According to r²SCAN, CsSc(CO3)2 in R-3m, no. 166 has a B0 of 49 GPa.
At the r²SCAN level, iron cobalt nickel boride (FeCo2NiB4) in Pmm2, no. 25 shows a largest atomic magnetic moment of 1.39 μ_B, a magnetic polarization J of 0.20 T, a modulus of the electron spin polarization P(EF) of 31 % and a min(E_non-FM) − EFM of 2 meV per magnetic atom.
At the GGA-PBE level, DyPtCuGe2 in P4/nmm shows a cell volume per atom of 18 Å^3/atom.
At the the free ion's multiplets level, Sm2AgIn3 intermetallic in P3m1, no. 156 shows an effective magnetic moment of the free f ion at 300 K of 1.6 μ_B.
According to r2SCAN+U, Mn2Pt3O8 in R-3m has a cell volume per atom of 12 Å^3/atom.
According to GGA-PBEsol, Cs2SrF4 in Cmcm has an E_f of -3.2 eV per atom.
Measurements on HCl (Cmc21) find a volume of 19.77 Å³/atom (diffraction). At the rev-vdW-DF2 level, orthorhombic hydrogen chloride shows a cell volume per atom of 19 Å^3/atom.
According to r2SCAN+U, VWO4 in I41md has a cell volume per atom of 11 Å^3/atom.
At the r²SCAN level, Lu2Ru2Rh15 intermetallic in R-3m, no. 166 shows a D_calc of 11.86 g/cm3, a formation energy with respect to competing phases of 146 meV atom⁻¹, a cohesive energy of 5.52 eV per atom and a N(EF) of 1.10 per eV per atom.
At the r²SCAN level, Na3Li3B2N4 in P-4, no. 81 (non-spin-polarized) shows a cell volume per atom of 11 Å^3/atom.
At the GGA-PBEsol level, LiH6AsO6 in P3, no. 143 shows a D_calc of 3.07 g/cm3.
At the r2SCAN+rVV10 level, KSrRuO4 in P4/nmm shows a D_calc of 4.99 g/cm3, a formation energy with respect to competing phases of -17 meV atom⁻¹ and a cohesive energy of 4.99 eV per atom.
At the r2SCAN+U level, FeCr2O7 in P1 shows a cell volume per atom of 15 Å^3/atom.
According to a learned potential, on a structure that the potential relaxed and DFT didn't, barium yttrium iron oxide (Ba3Y2Fe3O12) in R3, no. 146 has a MLIP-relaxed volume (no DFT relaxation) of 13.59 Å^3/atom, a MLIP formation energy (MLIP-relaxed structure, no DFT relaxation) of -2.622 eV per atom and a MLP-predicted formation energy with respect to competing phases for a structure relaxed by the MLP only, without DFT of 77 meV atom⁻¹.
According to PBEsol+DMFT at 600 K, cubic perovskite LaCuO3 (double counting: following, kelvin: 600) has a minimum of the magnetic-ion character at the VBM and at the CBM (DMFT, 0 if gapless or if the gap is set by a wide band) of 0.0 %.
At the r2SCAN+rVV10 level, lithium barium vanadium oxide (LiBaVO4) in Cc, no. 9 shows a formation energy with respect to competing phases of 36 meV atom⁻¹.
At the HSE level, Na7NbSiSe8 in P1, no. 1 shows a cell volume per atom of 27 Å^3/atom.
According to r²SCAN, IrBr2F4 in C2/m, no. 12 has an E_f of -1.2 eV per atom.
At the r²SCAN level, cobalt iridium sulfide (Co3IrS8) in R-3, no. 148 shows a D_calc of 5.94 g/cm3, a formation energy with respect to competing phases of -3 meV atom⁻¹, a cohesive energy of 4.22 eV per atom and a N(EF) of 0.21 per eV per atom.
At the r2SCANh level, Ca3BN3 in P4/mmm, no. 123 shows a calculated smallest direct gap of 1.44 eV, a D_calc of 2.82 g/cm3 and a formation energy with respect to competing phases of -50 meV atom⁻¹.
At the HSE level, SrZn2OS2 in Imm2, no. 44 shows a calculated E_gap of 3.6 eV.
According to r2SCAN+U, Ni2MnTeO6 in R3, no. 146 has a D_calc of 6.04 g/cm3 and a formation energy with respect to competing phases of -4 meV atom⁻¹.
According to r2SCAN, for the best-conducting or the mean polarisation, tantalum beryllium nitride (Ta3BeN) in Cmcm, no. 63 (wavelength: 633, thickness: 10) has a lowest plasmon resonance energy (max-conductivity or avg. polarization) of 21.62 eV.
At the PBEsol+DMFT at 600 K level, cubic SrMoO3 in Pm-3m (double counting: following, kelvin: 600) shows a minimum of the magnetic-ion character at the VBM and at the CBM (DMFT, 0 if gapless or if the gap is set by a wide band) of 0.0 %.